Calculated properties

| Compound | Space group | Case | Functional | Remark | Result | expt. |
|---|---|---|---|---|---|---|
| Ge (germanium) | - | - | LDA | - | volume 21.9 Å³/atom | volume 22.63 Å³/atom (diffraction) |
| hexagonal Ge₆SiO₈ | P6₃mc | - | GGA-PBE | doubtful | mean electron effective mass 0.54 m_e | - |
| trigonal In₂GaN₃ | P3m1 | - | mBJ | - | computed smallest direct gap 0.871 eV | - |
| trigonal Cd₂FeClBr₅ | P3m1 | with the lattice vectors of Mg₂FeClBr₅ | LDA | - | density of states within about 0.2 eV of the Fermi level 0.432 states/eV per atom; spin polarisation near the Fermi level -100 %; largest spin moment on one atom 3.478 μB | - |
| In2PbP2 | Cmcm | - | GGA-PBE | doubtful | density of states within about 0.2 eV of the Fermi level 0.316 states/eV per atom | - |
| monoclinic PbHg₅S₂Se₄ | Cm | - | GGA-PBEsol | - | formation energy -0.19 eV/atom | - |
| tetragonal Co₄Hf₄Si₇ | I4/mmm | biaxially strained by +1% in the (001) plane | GGA-PBE | - | strain normal to the (001) plane -0.463 % | - |
| trigonal SnPbSi | P3m1 | with the lattice vectors of SnGeSi | GGA-PBEsol | - | mean distance to the nearest neighbour 2.533 Å; mean distance from the Pb site to its 4 nearest neighbours 2.729 Å | - |
| trigonal CuZnO₂ | P3m1 | - | SevenNet-0 (machine-learned potential) | - | volume 12.0 Å³/atom | - |
| tetragonal B₂NAs | P-4m2 | uniaxial ε_[001] = -1.5%, ε_⊥ = 0 | GGA-PBE | - | mean distance to the nearest neighbour 1.779 Å; shortest distance from N to its first shell of neighbours 1.713 Å; longest distance from N to its first shell of neighbours 1.713 Å | - |
| trigonal Ga₃P₂As | P3m1 | biaxially strained by -1.6% in the (0001) plane | GGA-PBEsol | - | computed band gap 1.12 eV | - |
| MgTiSc2 | Pmm2 | at 8 GPa | PET-OMat-S (machine-learned potential) | - | volume 19.6 Å³/atom | - |
| Fe2PdNi | P4/mmm | - | vdW-DF-C09 | - | computed band gap 0.00 eV | - |
| cubic lithium sulfide | - | biaxially strained by +1% in the (001) plane | GGA-PBEsol | without LO-TO splitting | highest zone-center phonon frequency 387 cm-1 | unstrained Li2S (Fm-3m): highest zone-centre phonon 373 cm⁻¹ (powder, Raman spectroscopy) |
| monoclinic AuSbV₂O₇ | C2 | biaxially strained by +3% in the (001) plane | GGA-PBEsol | - | mean electron effective mass 1.94 m_e | - |
| tetragonal CuO (cupric oxide) | P4₂/mmc | - | GGA-PBE | - | volume 11.2 Å³/atom | CuO (C2/c): volume 10.13 Å³/atom (diffraction) |